HgGeAsBi (#160) by PBE => volume 31.7 Å³/atom
CdSeO4 (cadmium selenate) (#216), at 1.5 GPa by r²SCAN+rVV10 => volume 26.6 Å³/atom
Hf3GeSi2N8 (#6) by HSE06@PBE => calculated band gap 3.30 eV
KAlF4 (potassium aluminum tetrafluoride) (#119) by PBE => volume 16.8 Å³/atom [lab value: KAlF4 (P4/mbm): volume = 13.04 Å³/atom (diffraction)]
Ga2AsSb (#156), on the lattice of Al2AsSb by PBEsol => mean distance to the nearest neighbour 2.520 Å, mean distance from the Ga site to its 4 nearest neighbours 2.568 Å
InTe (indium monotelluride) (#194) by HSEsol => calculated band gap 0.76 eV [lab value: InTe (P63/mmc): band gap = 1.8 eV (film, 2 layers, scanning tunnelling spectroscopy)]
GeSi3 (P3m1), +1% biaxial strain in the (10-10) plane by LDA (remark: without LO-TO splitting) => highest zone-center phonon 489 cm-1 [lab value: Si0.75Ge0.25 (diamond-type random alloy, Fd-3m): highest zone-centre phonon = 502 cm⁻¹ (film, 300 K, Raman scattering)]
Ba-Au compound BaAu2 (#191) by PBEsol => mean Fermi velocity 6.799 10⁵ m/s